Sc2PtGe6 (space group Cmmm) by r2SCAN → elastic shear modulus 51 GPa, Young's modulus of elasticity 129 GPa
Y5Ge3 (11-22) (space group P6_3/mcm) by r2SCAN → surface energy 1.23 J/m^2
BiLuO2 (space group R-3m) by r2SCAN → elastic shear modulus 46 GPa, Young's modulus of elasticity 122 GPa
NaCuMgSnS4 (space group Pc) by HSE06 → formation enthalpy -0.90 eV atom⁻¹
VO2F (vanadium dioxide fluoride) (space group C2/c) by r2SCAN+U+rVV10 → compression modulus 39 GPa
W3Sr4S7 (100) (space group Fm-3m) by r2SCAN → surface energy 0.39 J/m^2
SnCaK2O4 (31-1) (space group C2/m) by r2SCAN (remark: on (31−1), next to O and Sn) → H2 dissociated-state energy with the fragments next to each other (r2SCAN meta-GGA) -0.54 eV
AlCoFeGe (space group F-43m) by r2SCAN → elastic shear modulus 108 GPa, Young's modulus of elasticity 268 GPa
Zr3SnC2 (space group P63/mmc), (10-10) surface by r2SCAN → surface energy 1.81 J/m^2
Bi2TeS2 (space group P321), (0001) surface by r2SCAN+rVV10 → surface energy 0.10 J/m^2
MgTa2O6 (magnesium ditantalate) (space group Pbcn) by HSE06 → calculated band gap 5.79 eV [experiment: MgTa2O6 (P42/mnm): band gap 4.28 eV (absorption edge in optical transmission)]
W2Ti13O32 (space group C2) by r2SCAN+rVV10 → formation enthalpy -3.17 eV atom⁻¹
As4S3 (tetraarsenic trisulfide) (space group Pnma), hydrogen interstitial by the study of a defect (r2SCAN+rVV10, against HSE06's band edges) → defect formation energy for a midgap Fermi level, minimized over the allowed atomic chemical potentials 1.85 eV
Sc6N (space group P-31m) by r2SCAN → volume per atom 21.2 Å³/atom
RuGaO4 (space group P2_1/c) by HSE06 → calculated band gap 1.70 eV
Ni10Pd5In5N3 (space group P4/mmm), (101) surface, no spin by r2SCAN → surface energy 1.44 J/m^2
AgLaOTe (space group P4/nmm), hydrogen interstitial by the study of a defect (r2SCAN+rVV10, against HSE06's band edges) → defect formation energy for a midgap Fermi level, minimized over the allowed atomic chemical potentials 1.82 eV, defect formation energy of interstitial hydrogen in the +1 charge state for E_F at the top of the valence band 1.01 eV
UPb2O5 (001) (space group P2_1/c) by band alignment (HSE06, as a correction to r2SCAN+rVV10) (remark: a learned potential puts a cut that couldn't be used 0.14 J/m² lower) → HSE06 driving force for photocatalytic H₂ evolution at pH 7 2.05 eV, depth of the valence band edge below the water oxidation level at pH 7 with the HSE06 hybrid functional -0.14 eV, HSE06 limiting driving force for water splitting at pH 7 on the most stable surface -0.14 eV
Nd2Sr2O5 (space group R-3m) by r2SCAN → volume per atom 16.4 Å³/atom
FeSc2 (space group P-1) by r2SCAN → formation enthalpy 0.03 eV atom⁻¹
V3Bi2K3O12 (space group C2/c) by derived from HSE06, and from the study of self-trapping (r2SCAN, with the carrier's self-interaction removed), with any spin-orbit correction → calculated self-trapped electron level above the VBM (any SOC correction included in the gap) 1.97 eV
PtBa2 (101) (space group Pnma) by r2SCAN → work function Φ 2.40 eV
Ga4Co (space group R-3m) by r2SCAN → compression modulus 78 GPa
KLi2NbS4 (space group I-42m) by r2SCAN+rVV10 → effective mass of electrons 1.82 m_0